Computed values

Crystal & Symmetry & System & Theory & Remark & Result & experiment \\
\hline
Ru4PtNi & Cmmm & - & HSE06 & - & mean atomic volume 13.2 A^3/atom & - \\
NaCsSeO4 & I-4 & - & SevenNet-0 (machine-learned potential) & without LO-TO splitting & top zone-centre optical mode 816 cm-1 & - \\
PdCd & Pmma & - & vdW-DF3-opt1 & - & D(E) averaged from about 0.4 eV below to about 0.4 eV above EF 0.326 states/eV per atom & - \\
MgZrRu4 & F-43m & - & LDA & - & B0 229 GPa & - \\
NiB & Cmcm & +4.5% shear strain between [010] and [100] & BEEF-vdW & - & min. optical phonon freq. at Γ (imag. as negative) 204.4 cm-1 & - \\
ZrNbSn & I4/mmm & +1% biaxial strain in the (110) plane & HSE06 & - & computed band gap Eg 0.00 eV & - \\
Ga2SbSe & P4/mmm & - & MS-B86bl & - & mean atomic volume 22.0 A^3/atom & - \\
Y2IrPdC & P4/mmm & - & PET-OMat-S (machine-learned potential) & - & C44 30.14 GPa; Poisson's ratio νH in the Hill approximation 0.299; longitudinal acoustic velocity (polycrystalline average) 4.758 km/s; polycrystalline transverse sound velocity 2.546 km/s; elastic Debye temperature θD 316.9 K & - \\
Ga2Al2N3P & P3m1 & (0001) biaxial strain, ε = +0.8% & PET-OMat-S (machine-learned potential) & - & energy relative to the unstrained structure 1.352 meV atom⁻¹; direction-averaged in-plane stress σip (positive for tension) 2.055 GPa & - \\
Ag7Sn & Fm-3m & (111) biaxial strain, ε = +1% & HSE06 & - & D(E) averaged from about 0.2 eV below to about 0.2 eV above EF 0.262 states/eV per atom; energy relative to the unstrained structure 1.559 meV atom⁻¹; direction-averaged in-plane stress σip (positive for tension) 1.343 GPa & - \\
Li3MoO3F3 & R3 & (0001) biaxial strain, ε = +2% & r²SCAN+SOC & - & mean atomic volume 10.5 A^3/atom & - \\
Mg3Zr2 & R-3m & +3% biaxial strain in the (0001) plane & LDA & - & D(E) averaged from about 0.2 eV below to about 0.2 eV above EF 0.717 states/eV per atom; energy relative to the unstrained structure 12.30 meV atom⁻¹; direction-averaged in-plane stress σip (positive for tension) 3.088 GPa & - \\
LaCu2BiO2Te2 & P4mm & - & SevenNet-l3i5 (machine-learned potential) & - & formation energy from the elements -1.23 eV per atom & - \\
scheelite SrWO4 & I41/a & - & PBEsol & without LO-TO splitting & top zone-centre optical mode 912 cm-1 & highest zone-centre phonon = 921 cm⁻¹ (room-temperature Raman scattering) \\
CdSc2S4 & P-42m & - & PBEsol & - & formation energy from the elements -1.33 eV per atom & - \\
CaMgPd6 & P4/mmm & - & LDA & - & formation energy from the elements -0.49 eV per atom & - \\
NaK2Rb2F5 & C2/m & - & r2SCAN & - & min. optical phonon freq. at Γ (imag. as negative) 73.49 cm-1; mean high-frequency relative permittivity 1.986; directionally averaged long-wavelength refractive index 1.409 & - \\
NiSiP & F-43m & - & PBEsol & - & D(E) averaged from about 0.2 eV below to about 0.2 eV above EF 0.582 states/eV per atom; average Fermi velocity 5.328 10⁵ m/s & - \\
GeNH6F & R3m & - & vdW-DF3-opt1 & - & mean atomic volume 10.1 A^3/atom & - \\
NaBaTeF & P4/nmm & - & optB88-vdW & - & electron effective mass m* 0.31 m₀ & - \\
La2Rh3Ge & R-3m & (0001) biaxial strain, ε = -1.5% & PBEsol & - & min. optical phonon freq. at Γ (imag. as negative) 75.32 cm-1 & - \\
CsSrH2F & P4/mmm & P = 1.5 GPa & LDA & without LO-TO splitting & top zone-centre optical mode 1239 cm-1 & - \\
ZnTiN2 & P3m1 & - & r2SCAN & - & computed direct band gap 1.638 eV & - \\
BaAu2Sn2 & P21/m & - & LDA & - & mean atomic volume 25.1 A^3/atom & BaAu2Sn2 (P4/nmm): volume = 25.76 Å³/atom (273 K, diffraction) \\
Nb2CrMn & Fm-3m & - & PBEsol & - & C44 60.15 GPa; Poisson's ratio νH in the Hill approximation 0.335; longitudinal acoustic velocity (polycrystalline average) 6.322 km/s; polycrystalline transverse sound velocity 3.152 km/s; elastic Debye temperature θD 435.7 K & - \\
Zr2PdIn & P4/mmm & - & r2SCAN & - & D(E) averaged from about 0.2 eV below to about 0.2 eV above EF 0.763 states/eV per atom; average Fermi velocity 3.933 10⁵ m/s; Drude plasma energy ħω_p averaged over directions 4.496 eV; unscreened plasma energy in the basal plane 4.458 eV; Drude plasma energy ħω_p along the c axis 4.570 eV; ρ0λ averaged over transport directions 12.36 10⁻¹⁶ Ω m² & - \\
V3Mo2Ru & P4/mmm & - & r2SCAN & - & electrical resistivity at 300 K 10.6 micro-ohm cm & - \\
Cd4MgSeTe4 & R3m & - & PET-OMat-S (machine-learned potential) & - & B0 36 GPa & - \\
IrCuAl2 & Fm-3m & - & MS1 & - & formation energy from the elements -0.65 eV per atom & - \\
YAl2ScO6 & P1 & - & PBEsol & - & min. optical phonon freq. at Γ (imag. as negative) 97.80 cm-1; mean high-frequency relative permittivity 4.026; directionally averaged long-wavelength refractive index 2.007 & - \\
Cd5ZnS4Te2 & Cm & - & PBEsol & - & mean atomic volume 26.6 A^3/atom & - \\
Tl2Se & P-3m1 & - & SevenNet-0 (machine-learned potential) & doubtful: it relaxed to a cell whose proportions differ from the given one's by over 8% & min. optical phonon freq. at Γ (imag. as negative) 39.78 cm-1 & - \\